First-principles data

MACE-MPA-0+D3(BJ) (machine-learned potential) run on Na2PtS2 (space group Immm) finished: cell volume per atom = 18.8 Å3/atom
GGA-PBEsol run on RuNiGe2 (space group P4/mmm) finished: cell volume per atom = 13.0 Å3/atom
GFN1-xTB (tight binding) run on Al4PAs2Sb (space group P-42m), +2.4% uniaxial strain along [110] finished: cell volume per atom = 22.5 Å3/atom
PET-OMat-S (machine-learned potential) run on Zn3MoN4 (space group Pmn21), -1% biaxial strain in the (001) plane finished: cell volume per atom = 12.3 Å3/atom; vs experiment: unstrained Zn3MoN4 (Pmn21): volume 12.33 Å³/atom (295 K, diffraction)
HSE run on V4InGaC2 (space group P-6m2) finished: cell volume per atom = 12.3 Å3/atom
HSEsol run on TaNbCu3Al3 (space group P4mm), -1.5% biaxial strain in the (001) plane finished: cell volume per atom = 14.2 Å3/atom
HSE run on Sr2ScSbO6 (space group R-3) finished: cell volume per atom = 13.0 Å3/atom
GGA-PBEsol run on Mg2SeS3 (space group Pm) (remark: doubtful: it relaxed to a cell whose proportions differ from the given one's by over 8%) finished: cell volume per atom = 21.4 Å3/atom
r²SCAN run on Hf4GeSn3 (space group P-43m) finished: cell volume per atom = 33.0 Å3/atom
HSE run on LiCa2AgBr6 (space group R3), +1.5% uniaxial strain along [1-100] finished: cell volume per atom = 29.5 Å3/atom
HISS run on Y2IrSi (space group Amm2) finished: cell volume per atom = 22.0 Å3/atom
r2SCAN+rVV10 run on silver tungsten sulfide (space group I-42m), +1% uniaxial strain along [100] finished: cell volume per atom = 24.0 Å3/atom
HSE06+D3 run on TeSe2 (space group C2), -1.6% uniaxial strain along [010] finished: cell volume per atom = 30.2 Å3/atom
GGA-PBEsol run on Ag2TiS3 (space group Cmc21) finished: cell volume per atom = 20.8 Å3/atom
SevenNet-0+D3(BJ) (machine-learned potential) run on double perovskite strontium aluminum tantalate finished: cell volume per atom = 11.9 Å3/atom
HSE run on Sr4SbPBr2 (space group I-4m2), at 4 GPa finished: cell volume per atom = 30.7 Å3/atom
BEEF-vdW run on MoNi4 (space group R-3m) finished: cell volume per atom = 12.2 Å3/atom; vs experiment: MoNi4 (I4/m): volume 11.66 Å³/atom (diffraction)
r2SCAN+D3(BJ)+SOC run on Zr3TaC (space group Pm-3m) finished: cell volume per atom = 18.6 Å3/atom
HSE run on magnesium silicide (space group Fm-3m), +2% biaxial strain in the (001) plane finished: cell volume per atom = 21.8 Å3/atom; vs experiment: unstrained Mg2Si (Fm-3m): volume 21.22 Å³/atom (diffraction)
PET-MAD-S 1.6+D3(BJ) (machine-learned potential) run on Ar (space group P63/mmc), at 3 GPa finished: cell volume per atom = 27.2 Å3/atom
DFT-LDA run on In5GaAsP3Sb2 (space group P1) finished: cell volume per atom = 27.1 Å3/atom
HISS run on Sr2Ca2Mg2AsP3 (space group Cm) finished: cell volume per atom = 25.2 Å3/atom
r²SCAN run on tetragonal copper nitroprusside (FeCuC5N6O), +1.2% biaxial strain in the (001) plane finished: cell volume per atom = 20.0 Å3/atom
GGA-PBEsol run on NaHBrI (space group Pm) finished: cell volume per atom = 30.3 Å3/atom
r²SCAN run on SrLaPt2Sb2 (space group P-3m1) finished: cell volume per atom = 26.5 Å3/atom
DFT-LDA run on Mg4SSe3 (space group Pm-3m), at 6 GPa finished: cell volume per atom = 17.6 Å3/atom
r²SCAN run on Pb4CGe3 (space group P-4m2), +1.5% biaxial strain in the (001) plane finished: cell volume per atom = 28.7 Å3/atom
PET-OMat-S (machine-learned potential) run on Cu2GaSi (space group P4/mmm) finished: cell volume per atom = 13.4 Å3/atom
r²SCAN run on YOsGe3 (space group I4mm) finished: cell volume per atom = 19.2 Å3/atom
DFT-LDA run on V5Pt (space group Cmmm) finished: cell volume per atom = 12.9 Å3/atom
rVV10 run on rhombohedral molybdenum disulfide finished: cell volume per atom = 18.5 Å3/atom; vs experiment: volume 17.61 Å³/atom (diffraction)
rVV10 run on SnGeSeTe (space group P21/m) finished: cell volume per atom = 29.8 Å3/atom